How well do first-principles methods describe 84R-SiC (R3m)?

Lattice constant c
- calculated, hybrid DFT (HSE06): 211.1 Å
- experiment: 211.4 Å (84R)
- experiment: 218.657 Å (87R)
- experiment: 188.9 Å (75R)

Volume
- calculated, r2SCAN+SOC: 10.33 Å³/atom
- calculated, GFN1-xTB (tight binding): 11.29 Å³/atom
- calculated, DFT (LDA): 10.07 Å³/atom
- calculated, hybrid DFT (HSE06): 10.28 Å³/atom
- calculated, GAM: 10.24 Å³/atom
- calculated, r2SCAN50: 10.07 Å³/atom
- calculated, DFT (r2SCAN): 10.33 Å³/atom
- calculated, PET-OMat-S+D3(BJ) (machine-learned potential): 10.27 Å³/atom
- calculated, DFT (PBEsol): 10.33 Å³/atom
- experiment: 10.36 Å³/atom (diffraction)

Density
- calculated, hybrid DFT (HSE06): 3.238 g/cm³
- calculated, DFT (r2SCAN): 3.22 g/cm³
- experiment: 3.21 g/cm³ (84R)